Within PET-MAD-S 1.6 (machine-learned potential), orthorhombic AgPSe in Pnma is found to have a modulus of rigidity (Hill average) of 12.02 GPa, a Young's modulus E in the Hill approximation of 33.32 GPa, an isotropic Poisson ratio (VRH) of 0.386, a longitudinal wave velocity of the polycrystalline aggregate of 3.505 km s⁻¹, an isotropic aggregate VS of 1.513 km s⁻¹ and an elastic-constant Debye temperature TD of 179.1 K.
Within r2SCAN, the point defect Sc_i^0 in cubic Sc6Sn2N in Fm-3m (36-atom simulation cell, with respect to the elemental phases) is found to have a formation enthalpy of 4.3 eV.
The point defect Bi_Se (site 2 of 2) in trigonal RbSe in P31m (sublattice concentration 1/18) was studied in LDA (remark: doubtful: it includes the strain energy of another functional's geometry), where its substitution energy equals 1.9 eV.
Within PBEsol, trigonal Ba3Sr2In4 in P-3m1 (remark: without LO-TO splitting) is found to have a maximum zone-center phonon frequency (no LO-TO splitting) of 114 cm-1.
Within DD-r²SCANH, Ni substituting for Si in Lu2SiO5 in P21/c (1 in 4) (remark: doubtful) is found to have a theoretical maximum gap around the Fermi energy of 2.609 eV. In the lab, undoped Lu2SiO5 (C2/c) shows an optical gap of 6.6 eV (8 K).
The (100) surface of UAsS in P4/nmm (5.7 Å film) was studied in LDA, where its total magnetic moment per atom equals 0.7 μB per atom.
Within r2SCAN, the point defect Cu_i^0 in rhombohedral Gd6BiO12 in R-3 (38 atoms/cell) (remark: doubtful: the run may have ended in a false, metastable or unconverged electronic or spin state) is found to have an electronic DOS in a window of about ±0.4 eV centered on the Fermi energy of 0.075 states/eV per atom, a spin polarization near the Fermi level of -92.89 % and a total spin moment per cell of 85 Bohr magnetons.
The (100) surface plane of tetragonal Ag2TeI4 in I4/m (12.0 Å thin film) was studied in N12-SX, where its theoretical smallest direct gap equals 1.896 eV.
Within r²SCAN+rVV10, a neutral In vacancy in In4GaP5 in I-4 (30-atom cell, from the pure elements) (remark: doubtful: it includes the strain energy of another functional's geometry) is found to have a formation enthalpy of 4.8 eV.
Within LDA, the (010) surface plane of orthorhombic CuSbTe in Pnma (8.6 Å thin film) is found to have a work function of 4.9 eV.
Within r2SCAN, a neutral S vacancy in Co3Sn2S2 in R-3m (28-atom cell) is found to have an electronic DOS in a window of about ±0.4 eV centered on the Fermi energy of 0.406 states/eV per atom, a spin polarization near the Fermi level of 18.21 %, a total spin moment per cell of 8.016 Bohr magnetons and a largest atomic spin magnetic moment of 1.601 Bohr magnetons.
tetragonal Zr2AuAg in I4/mmm was studied in r2SCAN, where its electronic DOS in a window of about ±0.4 eV centered on the Fermi energy equals 0.933 states/eV per atom.
The (100) surface plane of orthorhombic SrCrMn2F8 in Cmmm (10.5 Å thin film) was studied in r2SCAN (remark: not the ground state), where its average distance from each atom to its closest neighbor equals 2.076 Å, its slab thickness between the outermost nuclei equals 9.638 Å and its min. internuclear distance equals 1.927 Å.
The point defect Zn_Cu in orthorhombic Hf4Ir3Cu in Pmm2 (sublattice concentration 1/4) was studied in optB88-vdW (remark: doubtful: it includes the strain energy of another functional's geometry), where its substitution energy equals -0.2 eV.
The point defect Vac_In^0 (site 2 of 2) in rhombohedral In2Ga2S3Se in R3m (32 atoms/cell) was studied in rVV10 (remark: doubtful), where its total spin moment per cell equals 0.184 Bohr magnetons and its largest atomic spin magnetic moment equals 0.065 Bohr magnetons.
NbMoSn4 in I4/mcm was studied in HSE06, where its formation energy from the elements equals 0.0 eV per atom.
Within r2SCAN, the (100) surface plane of tetragonal Ni7Ge2Si in I4/mmm (5.4 Å thin film) is found to have a theoretical bandgap energy of 0.0 eV.
Within TM, the point defect Bi_S (site 2 of 3) in monoclinic Mg2Cd3S3Te2 in Cm (sublattice concentration 1/9) (remark: doubtful: it includes the strain energy of another functional's geometry) is found to have a substitution energy of 2.7 eV.
Within PET-OMAD-S (machine-learned potential), the point defect Zr_Ti (13-fold site) in hexagonal Ti6FeIn2 in P-62m (sublattice concentration 1/18) is found to have a substitution energy of 0.0 eV.
Within HSE06+D3(BJ), monoclinic Ga2TeSe4 in C2/m is found to have a formation energy from the elements of -0.5 eV per atom.
Ca3LaPt2Si2 in Pm was studied in PBEsol, where its electronic DOS in a window of about ±0.4 eV centered on the Fermi energy equals 0.629 states/eV per atom, its modulus of rigidity (Hill average) equals 20.86 GPa, its Young's modulus E in the Hill approximation equals 55.95 GPa, its highest zone-center phonon frequency of the computed cell equals 335.8 cm-1, its excess enthalpy over a mechanical mixture of P21/m Ca2PtSi and P21/m La2PtSi equals 4.442 meV per atom and its isotropic Poisson ratio (VRH) equals 0.341.
MgHfIr2 in Fm-3m was studied in optB88-vdW, where its theoretical bandgap energy equals 0.0 eV.
V substituting for Ca in scheelite-type CaMoO4 in I41/a (1 in 8) was studied in r2SCAN, where its total spin moment per cell equals 3 Bohr magnetons.
The (010) surface plane of orthorhombic Y6Au5Sn in Cmmm (22.8 Å thin film) was studied in r2SCAN, where its average distance from each atom to its closest neighbor equals 3.038 Å, its slab thickness between the outermost nuclei equals 20.59 Å and its min. internuclear distance equals 2.956 Å.
Within HSE06+D3(BJ), a sheet of WV3Se8 in Cm (1 layer) is found to have an ionization potential (IP) of 6.0 eV.
Within HSE06, the point defect Vac_Na^0 in tetragonal Rb5NaO2Te in P4/mmm (36-atom simulation cell, with respect to the elemental phases) (remark: doubtful: it includes the strain energy of another functional's geometry) is found to have a formation enthalpy of 2.4 eV.
Within r2SCAN, a neutral Ru vacancy (site 1 of 2) in Ru2Pt5AgAl7 in Cm (45-atom cell) is found to have a mean outward NN displacement Δr around the defect of -0.029 Å and a largest host-atom relaxation distance of 0.459 Å.
Within PBEsol, FeCoNi in Imm2 is found to have a length of lattice vector a of 2.443 Å, a unit cell dimension b of 3.519 Å and a length of lattice vector c of 7.457 Å.
tetragonal InGa7 in I4/mmm was studied in PBEsol, where its formation energy from the elements equals 0.0 eV per atom.
tetragonal CrMn2Si in P4/mmm was studied in PBEsol, where its length of lattice vector a equals 2.784 Å and its length of lattice vector c equals 5.486 Å.
Within PBEsol+DMFT, the (110) surface plane of cubic MnRhNiAl in F-43m (6.2 Å thin film) is found to have a largest long-lived d-shell local moment in the paramagnetic state of 3.924 Bohr magnetons and a highest instantaneous on-site magnetic moment of the d electrons of 4.020 Bohr magnetons.
Within r2SCAN, Ir2AuZn4 in Cmmm is found to have an electronic DOS in a window of about ±0.4 eV centered on the Fermi energy of 0.285 states/eV per atom.